Calculated properties

At the r2SCAN level, the point defect V(Ag)⁰ (next to 12 Ag) in rhombohedral Cu3Ag4 (R-3m, rhombohedral) (28-atom cell, Cu-rich) shows a formation energy of 0.72 eV.
According to PET-MAD-S 1.6 (machine-learned potential), the point defect Ge(Sb) in monoclinic Zn3SbI3 (Pm, monoclinic) (1 in 4) has a substitution energy of 1.12 eV.
According to EAM (force field), the (110) surface of MgZrPdAg (F-43m) (13.9 Å film) has a surface energy of 1.24 J/m2.
At the HSE06 level, Ta6FeIr (Pm-3) shows a formation energy of -0.15 eV/atom.
According to rigid-ion Morse (force field), orthorhombic CoNd2BaO5 (Immm, orthorhombic) has a volume of 15.1 Å³/atom. In experiments on CoNd2BaO5 (Immm), the volume is 14.87 Å³/atom (diffraction).
At the PET-OMat-S (machine-learned potential) level, monoclinic Al4Au3Pd (Cc, monoclinic) shows a formation energy of -0.51 eV/atom.
At the r2SCAN level, rhombohedral Pt2Nb3Ti3 (R32, rhombohedral) shows a volume of 16.5 Å³/atom.
At the MACE-MPA-0 (machine-learned potential) level, a neutral Zn vacancy (site 2 of 2) in Hg2Zn2Se3Te (R3m) (32-atom cell, from the pure elements) shows a formation energy of 1.88 eV.